| Crystal | Symmetry | Case | lab value | Theory | Remark | Result |
|---|---|---|---|---|---|---|
| hexagonal InCu | P6/mmm | - | - | HSEsol | - | DOS near EF (about ±0.2 eV) 0.288 states/eV per atom |
| tetragonal CuHfSi2 | P4/nmm | -2.4% biaxial strain in the (001) plane | - | MGGAC | - | DOS near EF (about ±0.2 eV) 0.330 states/eV per atom |
| rhombohedral Al3RuHf2 | R-3m | - | - | r2SCAN | - | ρ(300 K) 36 μΩ-cm |
| tetragonal CaCu2SiSe4 | I-42m | - | - | r2SCAN | - | enthalpy of formation -0.8 eV atom⁻¹ |
| cubic IrV | Pm-3m | - | - | PBEsol | - | DOS near EF (about ±0.2 eV) 1.503 states/eV per atom; average band velocity magnitude at EF 3.088 10⁵ m/s; spin polarization ratio near the Fermi energy 36.97 %; largest atomic spin magnetic moment 1.091 μ_B |
| rhombohedral calcium thioaluminate | R-3m | - | - | PBEsol+D3(BJ) | - | lowest zone-center optical phonon frequency (negative if imaginary) 47.48 1/cm |
| ScIn3O6 | R3 | - | - | HLE16 | - | average electronic part of the relative permittivity 4.035; zero-frequency electronic refractive index (directional average) 2.009; optical birefringence (extraordinary minus ordinary) -0.054 |
| monoclinic titanium(IV) selenide | P21/c | - | TiSe2 (P-3m1): volume = 21.60 Å³/atom (diffraction) | CHGNet 0.3.0 (machine-learned potential) | - | volume 21 Å^3/atom |
| rhombohedral In3As2 | R-3m | on the lattice of Sc3As2 | - | PBEsol | - | DOS near EF (about ±0.2 eV) 0.424 states/eV per atom |
| monoclinic GaInMo2O6 | Pm | - | - | N12-SX | - | net spin moment 0.4 μ_B/atom |
| rhombohedral B4PAs2Sb | R3m | -0.5% biaxial strain in the (11-20) plane | - | r2SCANh | - | calculated direct band gap 2.426 eV; strain energy 0.801 meV/atom; direction-averaged in-plane stress σip (positive for tension) -1.828 GPa |
| PoCl | C2/m | - | - | LDA | doubtful: it relaxed to a cell whose proportions differ from the given one's by over 8% | volume 28 Å^3/atom |